DFT results

Formula, Space group, System, Functional, Remark, Result, experimental value
Al1 Co8 Nb3, C2/m, -, GGA-PBE, -, "near-Fermi-level density of states (DOS, window half-width ≈ 0.4 eV) 0.737 states/eV per atom", -
ordered PbHf0.5Ti0.5O3, I4/m, -, SevenNet-0 (machine-learned potential), -, ΔH_f -2.46 eV per atom, -
Al1 Ta1(10-10) surface, R-3m, 5.1 Å film, GGA-PBE, -, surface formation energy 1.82 J m-2, -
ordered Al0.75In0.25Te0.25Se0.375S0.375, P3m1, -, MACE-MPA-0+D3(BJ) (machine-learned potential), -, atomic volume 26.4 Å³ per atom, -
As1 B12 P1, R3m, -, PBEsol+D3(BJ), -, polycrystalline transverse sound velocity 7.588 km/s; Debye temperature from elastic constants 1204 K, -
beta-MoNi4, -, -, MACE-MPA-0 (machine-learned potential), -, atomic volume 11.8 Å³ per atom, volume = 11.66 Å³/atom (diffraction)
Mo3 Se5 Te1, Cm, "sheet, 1 layer", r²SCAN, doubtful, ionisation energy 5.25 eV, -
TiNiSi-type MnCoSi(010) surface, -, 3.6 Å film, GGA-PBEsol, -, "near-Fermi-level density of states (DOS, window half-width ≈ 0.2 eV) 0.834 states/eV per atom; degree of spin polarisation around E_F -10.51 %; max. atomic spin moment m_s 3.093 μB", -
As1 Cd1, -, "(010) film, about 8 Å thick", r²SCAN, -, calculated lowest direct bandgap 0.997 eV, -
Ag1 Co1(11-20) surface, P-6m2, 6.7 Å film, GGA-PBE, doubtful: it includes the strain energy of another functional's geometry, surface formation energy 1.14 J m-2, -
Sb2 Se2 Te1, -, "neutral point defect V_Sb (next to 3 Se and 3 Te) in a sheet, under +1.5% of biaxial strain in its plane, 35-atom cell", GGA-PBE, doubtful, work function 5.21 eV, -
K2 Mo1 O6 Ru1, P4/mmm, "point defect In_Ru, 1 in 4", r²SCAN, -, "near-Fermi-level density of states (DOS, window half-width ≈ 0.4 eV) 0.340 states/eV per atom", -